First-principles data

According to DFT (r2SCAN), Zr3CN2 (C2/m) (C2/m order with 44% unlike pairs) has a formation energy per atom of -1.73 eV per atom. At the DFT (PBE) level, HfTi3O8 (P-4m2, No. 115) (+4.5% shear deformation between [110] and [001]) (remark: doubtful: the cells may differ in a second way, such as a distortion that only some of them made, so their differences needn't come from the stated change) shows a strain-induced change in total energy of 2.632 meV per atom. According to PBE+SOC, a two-dimensional structure of Hf2SSe3 has a computed E_gap of 0.36 eV. According to DFT (PBEsol), α-AlPO4 ((0001) biaxial strain, ε = +1.6%) has a lattice parameter a of 5.067 Å, a length of lattice vector c of 11.00 Å, a theoretical density of 2.485 g/cm3, an avg. NN distance rNN of 1.570 Å, a shortest Al–neighbor distance in the first coordination shell of 1.744 Å and a distance from Al to its farthest first-shell neighbor of 1.748 Å. Experiment gives unstrained AlPO4 (berlinite, P3121) a density of 2.57 g/cm³. Experiment gives unstrained AlPO4 (α-quartz structure, P3121) a = 4.927, c = 10.918 Å (173 K, diffraction). At the DFT (PBEsol) level, Sn3Ge3N8 (R-3m, No. 166) shows a lattice parameter a of 6.098 Å, a length of lattice vector c of 15.11 Å, a theoretical density of 7.023 g/cm3, an avg. NN distance rNN of 2.038 Å, a shortest Ge–neighbor distance in the first coordination shell of 2.018 Å and a distance from Ge to its farthest first-shell neighbor of 2.059 Å. According to rev-vdW-DF2, MgGeO2 (P4mm) has a theoretical density of 3.714 g/cm3, an avg. NN distance rNN of 2.031 Å, a lattice parameter a of 3.840 Å, a length of lattice vector c of 11.73 Å and an avg. NN distance at the Ge site (4 neighbors) of 2.142 Å. At the DFT (PBE) level, D022 TiAl3 (I4/mmm) (-0.8% uniaxial strain along [110]) shows a ⟨ε⊥⟩ of 0.088 %. At the LAK level, SnGe7 (Pmm2, No. 25) (remark: doubtful: the gap is so narrow that the bands may be crossed or inverted) shows a computed Eg (direct) of 0.051 eV. Measurements on SnGe7 (alloy, Fd-3m) find a band gap of 0.46 eV (film, 295 K, photoluminescence peak). According to PET-OMat-S (machine-learned potential), AuCuSn2 (P-6m2, No. 187) (under uniaxial strain of -3% in the [1-100] direction) has a volume per atom of 21.4 Å³/atom. According to GFN1-xTB (tight binding), WMoS3Se (P3m1, No. 156) ((0001) biaxial strain, ε = -1.6%) (remark: doubtful: it relaxed to a cell whose proportions differ from the given one's by over 8%) has a computed E_gap of 0.98 eV. At the DFT (PBEsol) level, InVO4 (P-421m) (on the lattice of GaVO4) shows an avg. NN distance rNN of 1.841 Å and an avg. NN distance at the In site (4 neighbors) of 1.991 Å. According to DFT (PBE), Cs4BiSbCl12 (P-3m1, No. 164) has a volume per atom of 38.1 Å³/atom. According to DFT (PBEsol), HfSiC2 (R3m, No. 160) has a computed E_gap of 1.19 eV. According to DFT (PBE), wurtzite SiC ((0001) biaxial strain, ε = +1.5%) has a lattice parameter a of 3.136 Å, a length of lattice vector c of 5.058 Å, a theoretical density of 3.091 g/cm3, an avg. NN distance rNN of 1.909 Å, a shortest C–neighbor distance in the first coordination shell of 1.909 Å and a distance from C to its farthest first-shell neighbor of 1.914 Å. Experimentally, unstrained SiC (2H (wurtzite), P63mc) has a = 3.08, c = 5.05 Å. Experimentally, unstrained SiC (2H wurtzite, P63mc) has a density of 3.2 g/cm³ (single crystal, X-ray density, X-ray diffraction). According to DFT (PBEsol), MnFeCo3Ni3 (P4mm, No. 99) (under uniaxial strain of +4.5% in the [001] direction) has a lattice parameter a of 3.432 Å, a length of lattice vector c of 7.268 Å, a theoretical density of 8.991 g/cm3, an avg. NN distance rNN of 2.427 Å, a shortest Mn–neighbor distance in the first coordination shell of 2.427 Å and a distance from Mn to its farthest first-shell neighbor of 2.512 Å. At the PBE+D3 level, a two-dimensional structure of LiGaTe2 (remark: doubtful) shows a workfunction of 5.26 eV. At the DFT (PBEsol) level, WTiO4 (Cmmm, No. 65) (under uniaxial strain of +1% in the [001] direction) shows a volume per atom of 10.8 Å³/atom. According to HSE06@PBE, MgI2O6 (P21) has a computed E_gap of 4.81 eV. At the DFT (PBE) level, RbPbI3 (Pm-3m, No. 221) (at 2 GPa) shows a volume per atom of 46.4 Å³/atom. According to DFT (PBEsol), CaCd2S3 (Cmmm, No. 65) has a formation energy per atom of -0.79 eV per atom. According to r2SCAN+rVV10, InGaS2 (P-6m2, No. 187) (remark: doubtful: it includes the strain energy of another functional's geometry) has a formation energy per atom of -0.75 eV per atom. According to SevenNet-0 (machine-learned potential), Sn2TiBiO6 (Fm-3m, No. 225) has a formation energy per atom of -1.49 eV per atom. According to DFT (PBEsol), BeMgO2 (P3m1, No. 156) has a directionally averaged hole effective mass (harmonic mean) of 2.955 m_0. At the PET-OMat-S+D3(BJ) (machine-learned potential) level, In2SeS (P63mc, No. 186) shows a bulk modulus of 32 GPa.